{"formula": "O12Sc6Ta", "sg": "R-3, #148", "xc": "r2SCAN", "enthalpy of formation [eV atom⁻¹]": -3.6}
{"formula": "ZrFeAs", "sg": "Pnma", "xc": "r2SCAN", "site-averaged Fe spin moment (incl. induced contributions) [μ_B]": 2.39}
{"formula": "Ag5Sr6", "sg": "Immm, #71", "xc": "r2SCAN", "C44 [GPa]": 8.7, "C55 [GPa]": 15.1, "C66 [GPa]": 9.4}
{"formula": "Sc2WRu3", "sg": "P-3m1", "xc": "r2SCAN", "mean atomic volume [Å3/atom]": 16}
{"formula": "Mg30MnNiO32", "sg": "P4/mmm, #123", "xc": "r²SCAN+U", "average Bader charge of Mg [e]": 1.74, "average Bader charge of Ni [e]": 1.25, "average Bader charge of Mn [e]": 1.46, "average Bader charge of O [e]": -1.72}
{"formula": "Ba3LaNb2O9", "sg": "P-3m1", "xc": "r2SCAN", "absolute value of the nuclear quadrupole coupling constant of niobium [MHz]": 5.52, "highest pure quadrupole resonance frequency of niobium [MHz]": 0.920}
{"formula": "AuCa2MgN", "sg": "P4/mmm, #123", "xc": "r2SCAN", "plasma energy ħω_p [eV]": 4.01, "rms Fermi velocity ⟨v_F²⟩^(1/2) [×10⁵ m/s]": 5.16, "ρ_0 × λ [×10⁻¹⁶ Ω m²]": 17.5, "ω_p,min [eV]": 3.44, "largest principal value of ω_p [eV]": 4.27, "ρλ product along the best axis [×10⁻¹⁶ Ω m²]": 15.6}
{"formula": "KCu2TiCl8", "sg": "P-1", "xc": "r²SCAN+U+rVV10", "average electron effective mass [mₑ]": 6.50}
{"formula": "CuRuSc2", "sg": "P4/mmm, #123", "xc": "r2SCAN", "mean Bader basin volume V_Bader of Sc [Å3]": 10.7, "mean Bader basin volume V_Bader of Ru [Å3]": 24.9, "mean Bader basin volume V_Bader of Cu [Å3]": 19.9}
{"formula": "BaNi3Sb2", "sg": "C2/m, #12", "xc": "r2SCAN", "interband ε_2 at 3 eV": 7.8, "interband ε_2 at 5 eV": 7.4}
{"formula": "LaNiPtAl5", "sg": "Imm2", "xc": "r2SCAN", "wavelength at the reflectance minimum [nm]": 650, "reflectance at the local minimum of the reflection spectrum [%]": 52}
{"formula": "Sc4PdPt2", "sg": "R-3m", "xc": "r2SCAN", "CIELAB lightness L*": 71, "CIELAB a* (+ red, − green)": 2, "CIELAB b*": 12, "CIELAB chroma C*": 12}
{"formula": "NbRuRhSn", "sg": "I-4m2", "xc": "r2SCAN", "remark": "metallic, and in good metals electrons carry most of the heat", "B/G": 2.83, "longitudinal sound velocity v_L [km/s]": 5.55, "transverse wave speed c_T [km/s]": 2.72, "average speed of sound [km/s]": 3.05, "Debye temp. [K]": 360, "minimum lattice thermal conductivity κ_min [W m⁻¹ K⁻¹]": 0.96}
{"formula": "ordered W0.5Mo0.5S2", "sg": "Amm2, #38", "xc": "GW (G₀W₀@r²SCAN)", "theoretical smallest direct gap [eV]": 2.11, "spectral weight of the quasiparticle peak at the VBM": 0.75, "quasiparticle renormalization factor Z at the CBM": 0.76, "theoretical SOC-corrected band gap [eV]": 1.48, "theoretical spin-orbit-corrected direct band-gap energy [eV]": 1.93, "expt.": "W0.5Mo0.5S2 (alloy, P63/mmc): smallest direct gap 1.85 eV (photoluminescence), band gap 1.4 eV (photoluminescence at ambient conditions)"}
{"formula": "N6Sr3UZr2", "sg": "C2/m, #12", "xc": "r2SCAN", "mean atomic volume [Å3/atom]": 15}
{"formula": "Tl2CdI2Cl2", "sg": "I4/mmm", "xc": "r²SCAN+rVV10", "in-plane (ab) electron effective mass [mₑ]": 0.42, "c-axis electron effective mass [mₑ]": 0.25}